DFT results

tetragonal Sc2GaAlN4 [#123] was studied in r2SCAN (remark: without LO-TO splitting), where its top optical phonon equals 752 cm-1. TiZr4 [I4/m] was studied in PBEsol, where its phonon-limited resistivity at 300 K equals 56 μΩ cm. rhombohedral Y2PdTe [#160] was studied in PET-OMat-S (machine-learned potential), where its energy of formation equals -1.1 eV/atom. Within PET-OMAD-S (machine-learned potential), Ga3Al2Bi5 [I-4m2] is found to have a volume of 32 Å³/atom. triclinic Mn2WCo3Pt3Ni3 [#2] was studied in LDA (remark: doubtful: it includes the strain energy of another functional's geometry), where its energy of formation equals -0.1 eV/atom. SrAl2S2Se2 [Cccm] was studied in SG4, where its mean electron mass equals 0.25 m_e. Within TM, β-Si3N4 [#176] (+1% biaxial strain in the (0001) plane) is found to have a volume of 11 Å³/atom. Measurements on unstrained Si3N4 (P63/m) find a volume of 10.39 Å³/atom (200 K, diffraction). tetragonal Re2CoAl3 [#123] was studied in MACE-MPA-0 (machine-learned potential), where its energy of formation equals -0.2 eV/atom. Within PET-OMat-S (machine-learned potential), monoclinic Pd5IrAg2 [#10] (remark: without LO-TO splitting) is found to have a top optical phonon of 213 cm-1. Within PET-MAD-S 1.6+D3(BJ) (machine-learned potential), monoclinic In4TeSe2S [#8] is found to have a bulk modulus of 28 GPa. Within PBEsol, cubic Nb3Sb [#223] is found to have a density of states within about 0.4 eV of the Fermi level of 0.742 states/eV per atom, a shear modulus (Hill average) of 90.88 GPa, a Young's modulus (Hill average) of 234.9 GPa, an elastic constant C11 of 340.5 GPa, an elastic constant C12 of 112.7 GPa and an elastic constant C44 of 78.11 GPa. hexagonal K3P [#194] was studied in BLYP, where its volume equals 38 Å³/atom. Ga2AlBN4 [P-42m] was studied in PET-OMat-S (machine-learned potential) (remark: without LO-TO splitting), where its top optical phonon equals 738 cm-1. Within PET-MAD-S 1.6 (machine-learned potential), cubic GaVO4 [#227] is found to have a bulk modulus of 196 GPa. Within HSE12s, monoclinic SrSnNb2O8 [#12] is found to have a bulk modulus of 55 GPa. Within LDA, hexagonal CaBi [#194] (+0.8% biaxial strain in the (0001) plane) is found to have a volume of 33 Å³/atom. Within rev-vdW-DF2, tetragonal KSe8 [#119] (remark: doubtful: it relaxed to a cell whose proportions differ from the given one's by over 8%) is found to have an energy of formation of -0.1 eV/atom. Within r2SCAN+SOC, Rb2ZnF6 [Fm-3m] is found to have a volume of 17 Å³/atom. palmierite-type Ba3Nb2O8 (-3% biaxial strain in the (10-10) plane) was studied in SevenNet-0 (machine-learned potential), where its volume equals 18 Å³/atom. Experimentally, unstrained Ba3Nb2O8 (R-3m) has a volume of 17.29 Å³/atom (diffraction). wurtzite CdS (+1% biaxial strain in the (11-20) plane) was studied in TASK, where its calculated band gap equals 2.6 eV. In the lab, unstrained CdS (wurtzite, P63mc) shows a band gap of 2.5 eV. orthorhombic Zn2SSe [#31] was studied in HSE06, where its calculated band gap equals 2.8 eV. Ti4Pt4In2BiSb [I-4] was studied in r2SCAN, where its lattice constant a equals 6.221 Å, its lattice constant c equals 12.49 Å, its density equals 10.53 g/cm³, its mean distance to the nearest neighbour equals 2.659 Å, its shortest distance from Sb to its first shell of neighbours equals 2.659 Å and its longest distance from Sb to its first shell of neighbours equals 2.659 Å. orthorhombic Ba2Lu2O5 [#46] was studied in SCAN+rVV10, where its calculated band gap equals 2.5 eV. orthorhombic WAlO4 [#65] was studied in AM05, where its volume equals 10 Å³/atom. Experimentally, WAlO4 (C2/m) has a volume of 9.78 Å³/atom (diffraction).